Formula; Symmetry; System; Functional; Remark; Result; experiment
Mn4Co2PdNi; Amm2; -; HSE06; -; "density of states within about 0.2 eV of the Fermi energy 0.379 states/eV per atom; spin polarization P close to the Fermi level -44.39 %; maximum local spin moment 3.798 μ_B"; -
ZnY2Pd3; P4/mmm; -2% biaxial strain in the (001) plane; LDA; -; calculated band gap 0.0 eV; -
LiFeHfZrO6; R3; -; PET-OMat-S (machine-learned potential); -; incompressibility 130 GPa; -
CdZn2HgSe4; I-4; -; r2SCAN; -; reciprocal of the direction-averaged inverse hole effective mass 0.233 m_0; -
Y6ScInN8; P2/m; -; GW (G0W0@PBEsol); -; calculated band gap 1.1 eV; -
RbKHgSb; P-3m1; -; LDA; doubtful: it includes the strain energy of another functional's geometry; formation energy from the elements -0.3 eV atom⁻¹; -
Sc2Hf2Pd9Pt3; I4/mmm; -; r2SCAN-L; doubtful: it includes the strain energy of another functional's geometry; formation energy from the elements -0.9 eV atom⁻¹; -
alpha-AgGaO2; R-3m; +2.25% biaxial strain in the (0001) plane, other dimensions held; TPSSh; -; "calculated lowest direct band-gap energy E_dir 2.670 eV; E_strain 11.24 meV/atom; half-trace of the in-plane stress tensor (compression negative) 6.749 GPa"; unstrained AgGaO2 (β, cristobalite structure, Pna21): band gap 2.18 eV
Ir7RhNi2; P3m1; -; PBEsol+SOC; -; density of states within about 0.2 eV of the Fermi energy 1.343 states/eV per atom; -
alpha-V3S; -; -; AM05; doubtful: it includes the strain energy of another functional's geometry; formation energy from the elements -0.7 eV atom⁻¹; -
PbFI; -; sheet, +2% uniaxial strain in its plane, at right angles to a shortest lattice vector; N12-SX; -; IP 7.0 eV; -
LaCoGe; I41md; -; r2SCAN+rVV10; -; formation energy from the elements -0.5 eV atom⁻¹; -
α-WCl6; -; +6.75% shear strain between [1-100] and [11-20]; rev-vdW-DF2; doubtful; m_e* 1.18 m_0; -
NbW3S4Se4; P-6m2; -3% biaxial strain in the (0001) plane; HSE06+D3(BJ); -; density of states within about 0.4 eV of the Fermi energy 0.202 states/eV per atom; -
Pb4H6Cl10Si4; P-1; -3.6% uniaxial strain along [100], other dimensions held; B3PW91; -; calculated lowest direct band-gap energy E_dir 3.354 eV; -
KN3; R-3m; -; HSEsol; -; m_e* 1.02 m_0; -
Pb3O4; Pbam; -; HSE06; -; "cell length a 7.143 Å; unit-cell edge length b 9.945 Å; unit-cell edge length c 3.438 Å; density ρ 9.322 g/cc; mean NN distance 2.204 Å; shortest Pb–neighbor distance in the first coordination shell 2.143 Å"; Pb3O4 (tetragonal, P42/mbc): density 8.79 g/cm³ (293 K)
In3AlO6; R3; at 9 GPa; PBEsol; doubtful; reciprocal of the direction-averaged inverse hole effective mass 2.406 m_0; -
Al4NP2Sb; P3m1; -; mBEEF; -; formation energy from the elements -0.5 eV atom⁻¹; -
Hf3ZrIn2C2; P3m1; -; BEEF-vdW; -; density of states within about 0.4 eV of the Fermi energy 0.305 states/eV per atom; -
Ir4B; R-3m; on the lattice of Pt4B; PBEsol; -; density of states within about 0.2 eV of the Fermi energy 0.976 states/eV per atom; -
ZrNb2ReS8; P3m1; -; r2SCAN+D3(BJ); -; density of states within about 0.4 eV of the Fermi energy 0.560 states/eV per atom; -
Li2CdSiS2Se2; Cc; -; r2SCAN; -; cell volume per atom 22 Å³ per atom; -
CaAlBr6; Fm-3m; -; PBEsol; -; density of states within about 0.2 eV of the Fermi energy 0.913 states/eV per atom; -
La3Mn2O7; I4/mmm; -; CHGNet 0.3.0 (machine-learned potential); -; "C11 138.2 GPa; C12 101.8 GPa; C13 84.06 GPa; C33 163.8 GPa; C44 -23.13 GPa"; -
PtGe2; Pnnm; -; r2SCAN; -; "cell length a 5.768 Å; unit-cell edge length b 6.231 Å; unit-cell edge length c 2.954 Å; density ρ 10.65 g/cc; mean NN distance 2.505 Å"; a = 5.779, b = 6.197, c = 2.914 Å (diffraction, on the paper's own axes)
RbCoGaF6; P-31c; -; PBEsol; -; formation energy from the elements -2.4 eV atom⁻¹; -
MgWSe4; P2/c; -; MN15-L; -; density of states within about 0.4 eV of the Fermi energy 0.208 states/eV per atom; -
AlBiSe; Pnma; -; HSE06; -; "strong optical absorption onset E_onset at 10 μm⁻¹ 2.430 eV; reflectivity at 589 nm 33.02 %; refractive index n (λ = 193 nm) 1.410; extinction coefficient at 193 nm 2.108"; -
BaPbUCoO6; P4/nmm; -; SevenNet-0 (machine-learned potential); -; cell volume per atom 15 Å³ per atom; -
Hf3TiO8; R-3m; at 16 GPa; rSCAN; -; calculated band gap 2.4 eV; -
Rh3Co4Ag; Pmm2; -; r2SCAN; -; "density ρ 10.42 g/cc; mean NN distance 2.541 Å; cell length a 2.694 Å; unit-cell edge length b 4.283 Å; unit-cell edge length c 9.010 Å; average distance from the Ag site to its 12 nearest neighbors 2.699 Å"; -